First-principles data

BEEF-vdW run on cubic Ba₄SO₃ (space group P-43m, No. 215) finished: energy of formation = -2.42 eV/atom
optB88-vdW run on orthorhombic La₂IrPd intermetallic (space group Amm2, No. 38) (remark: doubtful: it includes the strain energy of another functional's geometry) finished: energy of formation = -0.86 eV/atom
SevenNet-l3i5 (machine-learned potential) run on CsCl-type OsAl finished: energy of formation = -0.42 eV/atom; vs observed: formation enthalpy = -0.399 eV/atom (powder, direct synthesis calorimetry)
SCAN run on orthorhombic ordered Sn₀.₅Si₂.₅C (space group Pmm2, No. 25) (remark: doubtful: it includes the strain energy of another functional's geometry) finished: energy of formation = 0.57 eV/atom
PBEsol run on TiBi (space group P213) finished: energy of formation = -0.22 eV/atom
MACE-MPA-0 (machine-learned potential) run on tetragonal V₄MoPt₅ intermetallic (space group P4/mmm, No. 123) finished: energy of formation = -0.50 eV/atom
MACE-MPA-0 (machine-learned potential) run on orthorhombic La₂Au₄Zn₂AlGa (space group C222, No. 21) finished: energy of formation = -0.63 eV/atom
MACE-MPA-0+D3(BJ) (machine-learned potential) run on monoclinic In₃Al₂SbAs₄ (space group Cm, No. 8) finished: energy of formation = -0.21 eV/atom
PBEsol run on orthorhombic In₄AlP₂Sb₃ (space group Imm2, No. 44) finished: energy of formation = -0.11 eV/atom
LDA run on Au3GaSn (space group P21/m) (remark: doubtful: it includes the strain energy of another functional's geometry) finished: energy of formation = -0.12 eV/atom
vdW-DF3-opt2 run on tetragonal beryllium cadmium lead arsenide BeCdPb₂As₄ (space group I-42m, No. 121) (remark: doubtful: it includes the strain energy of another functional's geometry) finished: energy of formation = 0.00 eV/atom
PBEsol run on tetragonal MnFe₂Ni intermetallic (space group P4mm, No. 99) (remark: doubtful) finished: energy of formation = 0.00 eV/atom
optB88-vdW run on tetragonal Ni₂CuIn intermetallic (space group I4/mmm, No. 139) finished: energy of formation = -0.01 eV/atom
PET-OMAD-S (machine-learned potential) run on Ti6AlPb (space group P-3m1) finished: energy of formation = -0.19 eV/atom
PBEsol run on Sc2Pd3Au4 (space group C2/m) finished: energy of formation = -0.70 eV/atom
r2SCAN run on tetragonal Pt₃Ag₅ intermetallic (space group P4/mmm, No. 123) finished: energy of formation = 0.00 eV/atom